AM05 predicts that Zr2InC in R3m (on the lattice of Nb2InC) has a computed VBM–CBM gap of 0.00 eV.

OFR2 gives tetragonal GaCd$_2$CuSe$_4$ in I-4 ((110) biaxial strain, ε$_∥$ = -3.6%, ε$_⊥$ = 0) a computed VBM–CBM gap of 0.38 eV.

PBEsol gives monoclinic disilver carbonate (biaxially strained by -0.75% in the (010) plane) a computed VBM–CBM gap of 0.43 eV. Experiment gives unstrained Ag2CO3 (monoclinic, P21/m) a band gap of 2.5 eV.

MGGAC predicts that tetragonal Sr$_4$AsBiO in I4mm (in the Sr$_4$SbBiO lattice) has a computed VBM–CBM gap of 1.87 eV.

rVV10 predicts that Pb3SeTe2 in Immm (-1% biaxial strain in the (001) plane) has a computed VBM–CBM gap of 0.38 eV.

HSE06 gives rhombohedral Zn$_3$BeSe$_4$ in R3m a computed VBM–CBM gap of 2.76 eV.

MS-B86bl gives monoclinic TaMo$_3$Se$_6$Te$_2$ in P2/m a computed VBM–CBM gap of 0.00 eV.

HSE03 predicts that monoclinic Al$_2$InScN$_4$ in C2/m has a computed VBM–CBM gap of 2.96 eV.

LDA gives orthorhombic AlGa$_4$P$_4$Sb in Imm2 ((001) biaxial strain, ε$_∥$ = -3%, ε$_⊥$ = 0) a computed VBM–CBM gap of 0.34 eV.

HSE06 gives KSnSe3 in P-1 a computed VBM–CBM gap of 1.80 eV.

r2SCAN+D3(BJ)-ATM gives orthorhombic PtK$_2$S$_2$ in Cmc2$_1$ a computed VBM–CBM gap of 1.55 eV.

r2SCAN+SOC predicts that HgInPSe in R3m has a computed VBM–CBM gap of 0.17 eV.

optB88-vdW predicts that monoclinic HfMg$_2$O$_4$ in C2/m ((100) biaxial strain, ε$_∥$ = -2.25%, ε$_⊥$ = 0) has a computed VBM–CBM gap of 4.14 eV.

evGW@r2SCAN predicts that rhombohedral Mg$_2$Zn$_2$SeTe$_3$ in R3m has a computed VBM–CBM gap of 3.09 eV.

evGW@r2SCAN gives tetragonal Cs$_4$SSe in P4/mmm a computed VBM–CBM gap of 3.90 eV.

PBEsol+DMFT gives orthorhombic Mn$_2$La$_2$O$_3$Te$_2$ in Immm a computed VBM–CBM gap of 2.58 eV.

r2SCAN gives trigonal CdMgSSe in P3m1 (biaxially strained by -0.5% in the (0001) plane) a computed VBM–CBM gap of 1.94 eV.

MS0 gives kesterite Cu2CdGeS4 in I-4 a computed VBM–CBM gap of 0.78 eV. Measurements on Cu2CdGeS4 (orthorhombic wurtzite-like, Pmn21) find a band gap of 2.05 eV (quoted from earlier experiment).

mBJ gives orthorhombic Al$_2$NP in Pmc2$_1$ (biaxially strained by -3% in the (010) plane) a computed VBM–CBM gap of 1.21 eV.

PBEsol+SOC gives hexagonal Hf$_3$Ti$_2$CN$_4$ in P-6m2 a computed VBM–CBM gap of 0.00 eV.

LDA (VWN) predicts that NaTbO2 in I41/amd (+0.5% biaxial strain in the (001) plane) has a computed VBM–CBM gap of 0.00 eV.

HSE12s+SOC gives tetragonal CuHfSc$_2$ in P4/mmm (-0.5% strain applied along the [001] axis) a computed VBM–CBM gap of 0.00 eV.

HSEsol predicts that triclinic BiIrBa$_2$O$_6$ in P-1 (remark: doubtful) has a computed VBM–CBM gap of 0.94 eV.

HSE06 predicts that Be2CdHgS4 in I-4 has a computed VBM–CBM gap of 2.90 eV.

HSE06 predicts that KNaGe2H6 in Pm has a computed VBM–CBM gap of 2.95 eV.

SCAN+rVV10 predicts that trigonal Ga$_3$InTe$_3$S in P3m1 has a computed VBM–CBM gap of 0.77 eV.

DD-RSH-CAM gives orthorhombic Sn$_3$Pt$_4$Ti$_4$Si in Amm2 a computed VBM–CBM gap of 1.03 eV.

HSE06 predicts that orthorhombic Ti$_2$CaSrO$_6$ in Imm2 has a computed VBM–CBM gap of 3.73 eV.

SG4 gives monoclinic HgMg$_4$O$_5$ in C2/m a computed VBM–CBM gap of 1.36 eV.

WC gives Cu2InAlS4 in I-42m a computed VBM–CBM gap of 0.47 eV.

WC gives tetragonal NaSrN in I4mm (remark: doubtful: the gap is so narrow that the bands may be crossed or inverted) a computed VBM–CBM gap of 0.13 eV.

HSE06 predicts that fcc metallic silver (biaxially strained by +0.75% in the (110) plane) has a computed VBM–CBM gap of 0.00 eV. In the lab, unstrained Ag (Fm-3m) shows a band gap of 0 eV (a metal, no gap).